Computed values

At the r²SCAN+rVV10 level, LiOH·2H2O (#6) shows a volume of 7.8 Å³ per atom. According to DFT-r2SCAN, the rubidium calcium selenide Rb2Ca9Se9 (#129) has a volume of 31.1 Å³ per atom. According to r²SCAN+rVV10, Li2MnO2 (P1) has a volume of 10.1 Å³ per atom. Experimentally, Li2MnO2 (P-3m1) has a volume of 9.38 Å³/atom (diffraction). According to DFT-r2SCAN, B2O3 (Pc) has a volume of 12.0 Å³ per atom. Measurements on B2O3 (P3121) find a volume of 9.05 Å³/atom (diffraction). According to r²SCAN+rVV10, the cesium rubidium chloride CsRbCl (#160) has a volume of 57.1 Å³ per atom. At the r²SCAN+rVV10 level, the rubidium potassium gold antimonide RbKAuSb (#59) shows a volume of 34.7 Å³ per atom. According to DFT (LDA), the cobalt ruthenium phosphide CoRuP (#216) has a volume of 12.2 Å³ per atom. At the r²SCAN+rVV10 level, Mg8O7(OH)2 (#12) shows a volume of 8.8 Å³ per atom. According to HSEsol, TlBaAsO4 (#62) has a volume of 16.9 Å³ per atom. At the DFT-HSE06 level, SrCu2ZnO4 (I4mm) shows a volume of 13.5 Å³ per atom. At the DFT-PBE level, TiW4 intermetallic (#166) shows a volume of 16.0 Å³ per atom. At the DFT-r2SCAN level, Sr2Cr3As2O2 (#139) shows a volume of 17.0 Å³ per atom. At the DFT-r2SCAN level, the hafnium mercury sulfide Hf2HgS (#166) shows a volume of 19.4 Å³ per atom. According to DFT-r2SCAN, D022 tantalum trialuminide (#139) has a volume of 15.6 Å³ per atom. Experimentally, it has a volume of 15.75 Å³/atom (293 K, diffraction). According to DFT-PBE, anti-Ruddlesden–Popper Ba4As2O (I4/mmm) has a volume of 33.4 Å³ per atom. At the DFT-PBE level, RhPd5Pt2 (I4/mmm) shows a volume of 15.2 Å³ per atom. According to DFT-PBE, the cesium praseodymium cadmium telluride CsPrCdTe3 (#63) has a volume of 41.2 Å³ per atom. When it is measured, the volume is 38.59 Å³/atom (293 K, diffraction). At the DFT-r2SCAN level, the molybdenum rhenium oxide Mo2ReO6 (#136) (non-spin-polarized) shows a volume of 10.8 Å³ per atom. At the r²SCAN+rVV10 level, LiCa3CCl3 (Pm-3m) shows a volume of 20.2 Å³ per atom. According to DFT-r2SCAN, Sr5P2Cl4 (#10) has a volume of 32.4 Å³ per atom. At the DFT-r2SCAN level, Cs3AgPb4 intermetallic (#59) shows a volume of 46.1 Å³ per atom. According to DFT-r2SCAN, the lanthanum rhodium arsenide LaRhAs (#109) has a volume of 22.0 Å³ per atom. In experiments on it, the volume is 21.84 Å³/atom (diffraction). According to HSEsol, the lithium copper sulfide LiCuS (#72) has a volume of 15.1 Å³ per atom. According to DFT-r2SCAN, magnesium indium sulfide (#156) has a volume of 24.3 Å³ per atom. Measurements on MgIn2S4 (Fd-3m) find a volume of 21.80 Å³/atom (diffraction). According to DFT-HSE06, the cesium copper oxide CsCu3O2 (#164) has a volume of 22.6 Å³ per atom. In the lab, CsCu3O2 (P-3m1) shows a volume of 21.65 Å³/atom (diffraction). According to DFT-r2SCAN, the copper zinc oxide Cu2ZnO2 (#92) has a volume of 12.0 Å³ per atom. At the rev-vdW-DF2 level, Ta2Te3 (C2/m) shows a volume of 26.2 Å³ per atom. Experiment gives it a volume of 25.83 Å³/atom (diffraction). At the DFT-PBE level, the lanthanum tungsten oxide La6WO12 (#148) shows a volume of 16.2 Å³ per atom. According to DFT-r2SCAN, the platinum aluminum antimonide PtAlSb (#216) has a volume of 20.0 Å³ per atom. At the HSEsol level, the potassium molybdenum chloride K2MoCl4 (#123) shows a volume of 28.7 Å³ per atom. According to r²SCAN+rVV10, europium telluride (#194) has a volume of 35.1 Å³ per atom. In experiments on EuTe (Fm-3m), the volume is 35.68 Å³/atom (diffraction). At the r²SCAN+rVV10 level, MoO2F (#63) shows a volume of 12.6 Å³ per atom.